Task: estimate the r²SCAN-L result for B20 AlPt.
Answer: V/N 14.7 Å³/atom

Task: estimate the LAK result for La2ZnSiO6 [R-3, rhombohedral].
Answer: V/N 11.6 Å³/atom

Q: What does vdW-DF3-opt1 give for SnMo4PN2 [P-6m2, hexagonal]?
A: The V/N is 13.8 Å³/atom.

Task: estimate the PET-OMAD-S (machine-learned potential) result for InCdCuS3 [Cm, monoclinic].
Answer: V/N 22.0 Å³/atom

Task: estimate the BEEF-vdW result for Ru4La2SiGe3N2 [Amm2, orthorhombic].
Answer: V/N 17.5 Å³/atom

Task: estimate the PET-OMAD-S (machine-learned potential) result for Ni3C [R-3c, rhombohedral] ((10-10) in-plane biaxial strain of +1%).
Answer: V/N 9.5 Å³/atom

Task: estimate the MACE-MPA-0 (machine-learned potential) result for PbSbO2Br [Cmcm, orthorhombic].
Answer: V/N 20.9 Å³/atom

Task: estimate the PBEsol result for NiCu3 [Pmm2, orthorhombic].
Answer: V/N 11.0 Å³/atom

Task: estimate the r2SCAN result for HgZn3S3Se [Pm, monoclinic].
Answer: V/N 21.8 Å³/atom

Task: estimate the PBEsol result for AuCs2Br [R3m, rhombohedral].
Answer: V/N 45.4 Å³/atom

Task: estimate the rVV10 result for Zr3S4Te2 [P-3m1, trigonal] (under 6 GPa).
Answer: V/N 22.8 Å³/atom

As measured, Cr2N (P-31m) has a volume of 9.97 Å³/atom (diffraction).
Task: estimate the PET-OMat-S (machine-learned potential) result for β-Cr2N [P-31m].
Answer: V/N 9.6 Å³/atom